1. ScCu$_{2}$Si$_{2}$ in I4/mmm, No. 139: r2SCAN meta-GGA modulus of rigidity 74.8 GPa, Young's modulus (Y) 189 GPa
2. MnVSe$_{2}$ in P-3m1, No. 164: HSE06 hybrid DFT calculated energy band gap 2.68 eV
3. Ca$_{2}$MnO$_{2}$(OH)$_{3}$ in P-1, No. 2: r2SCAN+U+rVV10 formation energy per atom -2.15 eV atom⁻¹
4. PbMg$_{2}$F$_{6}$ in C2/m, No. 12: HSE06 hybrid DFT calculated E$_{g}$^dir 6.49 eV, mass density 4.67 g/cm3, formation energy ΔE$_{cp}$ relative to the most competing phases 19 meV atom⁻¹
5. Cs$_{2}$CoO$_{3}$ in C2/m, No. 12, pH: 7: a Pourbaix diagram (r2SCAN+U, with tabulated energies of ions and oxides) Pourbaix decomposition energy at pH 7 and 1.23 V 0.63 eV atom⁻¹, proportion of atoms other than O and H forming aqueous or gaseous species at 1.23 V and pH 7 67 %, volume ratio of oxygen-containing solid products to the parent phase at pH 7 and 1.23 V 0.2
6. Fe$_{3}$V$_{5}$O$_{12}$ in R3, No. 146: r2SCAN+U atomic volume 10.2 Å³/atom
7. Bi$_{4}$BrCl$_{3}$ in Cm, No. 8: r2SCAN+rVV10 atomic volume 32.0 Å³/atom
8. RbAuI$_{2}$ in I-42m, No. 121: r2SCAN+rVV10 calculated energy band gap 2.65 eV
9. ThBi2 in P4/nmm: r2SCAN+rVV10 mass density 11.34 g/cm3, formation energy ΔE$_{cp}$ relative to the most competing phases -56 meV atom⁻¹, cohesive energy 4.53 eV atom⁻¹, total DOS at the Fermi energy 0.35 per eV per atom
10. LiCrO$_{2}$ in Pmmn, No. 59: r2SCAN+U max. atomic moment 2.37 μ_B, magnetisation μ$_{0M}$ 0.00 T, E(lowest non-FM order) − E(FM) -22 meV per magnetic atom; vs measured: LiCrO2 (R-3m): ordered moment = 2.68 μB (for Cr, give or take 0.13)
11. 1T-VCl$_{2}$: r2SCAN+U+rVV10 stabilisation energy of non-collinear magnetic order with respect to the lowest-energy collinear order 0.0 meV per magnetic atom, energy gain of noncollinear order at fixed geometry 4.4 meV per magnetic atom, energy gain of noncoplanar order over the lowest coplanar or collinear state 0.0 meV per magnetic atom, energy lowering from the trial's own spin structure to the most stable one found, whether collinear or non-collinear 0.0 meV per magnetic atom, net moment per magnetic atom from an unconstrained noncollinear calculation 0.00 μ_B, magnetization allowing for noncollinear spins 0.00 T
12. MnOsAl in P3m1: r2SCAN meta-GGA magnetic moment 0.00 μ_B/atom
13. ScHf$_{3}$Ni$_{2}$Si$_{4}$ in Cm, No. 8: r2SCAN meta-GGA mass density 8.65 g/cm3, cohesive energy 6.02 eV atom⁻¹, total DOS at the Fermi energy 0.328 per eV per atom
14. Ti2NbNi9 in R-3m: r2SCAN meta-GGA atomic volume 11.6 Å³/atom
15. TiFeCoAl in F-43m, No. 216: DFT (PBE) atomic volume 12.2 Å³/atom
16. SrIrP in P-6m2: r2SCAN+rVV10 magnetic moment 0.00 μ_B/atom
17. CsAlSbCl$_{7}$ in P3m1, No. 156: DFT (PBE) atomic volume 38.3 Å³/atom
18. KFeO$_{2}$ in I-42d, No. 122: r2SCAN+U+rVV10 calculated E$_{g}$^dir 3.48 eV
19. MnCoSi in P-62m: r2SCAN meta-GGA E(lowest non-FM order) − E(FM) 94 meV per magnetic atom
20. Sr(OH)Cl·H2O in Cm: r2SCAN meta-GGA mass density 2.56 g/cm3, formation energy ΔE$_{cp}$ relative to the most competing phases 23 meV atom⁻¹, cohesive energy 4.03 eV atom⁻¹
21. Sr$_{3}$WO$_{6}$ in Fm-3m, No. 225: GW (G₀W₀@r2SCAN) calculated energy band gap 4.76 eV
22. YRu$_{2}$ in P6$_{3}$/mmc, No. 194: DFT (PBE) mass density 9.01 g/cm3, formation energy ΔE$_{cp}$ relative to the most competing phases -127 meV atom⁻¹, cohesive energy 6.20 eV atom⁻¹, total DOS at the Fermi energy 1.15 per eV per atom
23. BaFeO$_{2}$(OH) in Ima2, No. 46: r2SCAN+rVV10 calculated energy band gap 1.70 eV
24. La$_{2}$NiPtGe$_{6}$ in P4mm, No. 99: r2SCAN meta-GGA formation energy per atom -0.71 eV atom⁻¹
25. MnMoO4 in F-43m: r2SCAN meta-GGA mass density 2.20 g/cm3, formation energy ΔE$_{cp}$ relative to the most competing phases 83 meV atom⁻¹, cohesive energy 5.45 eV atom⁻¹; vs measured: MnMoO4 (α, C2/m): density = 4.05 g/cm³ (297 K, pycnometry)
26. Na$_{2}$NiFeO$_{4}$ in Pc, No. 7: r2SCAN+U formation energy per atom -1.56 eV atom⁻¹
27. MoNiPt in Imm2, No. 44: r2SCAN meta-GGA mass density 14.17 g/cm3, formation energy ΔE$_{cp}$ relative to the most competing phases -2 meV atom⁻¹, cohesive energy 5.56 eV atom⁻¹, total DOS at the Fermi energy 0.64 per eV per atom
28. KF in Fm-3m: r2SCAN0 calculated E$_{g}$^dir 9.49 eV, mass density 2.60 g/cm3, formation energy ΔE$_{cp}$ relative to the most competing phases -636 meV atom⁻¹; vs measured: band gap = 11.0 eV (rock-salt, approximate), density = 2.57 g/cm³
29. Sr2CaMgSi2 in Pccm: r2SCAN meta-GGA mass density 2.87 g/cm3, formation energy ΔE$_{cp}$ relative to the most competing phases 49 meV atom⁻¹, cohesive energy 3.25 eV atom⁻¹
30. Li$_{3}$B$_{5}$O$_{9}$ in P2$_{1}$2$_{1}$2$_{1}$, No. 19: r2SCAN meta-GGA magnetic moment 0.00 μ_B/atom
31. Na$_{4}$CuAs$_{2}$ in R-3m, No. 166: DFT (PBE) formation energy per atom -0.32 eV atom⁻¹
32. AlPS$_{4}$ in I222, No. 23: r2SCAN+rVV10 atomic volume 24.4 Å³/atom; vs measured: AlPS4 (P222): volume = 23.99 Å³/atom (diffraction)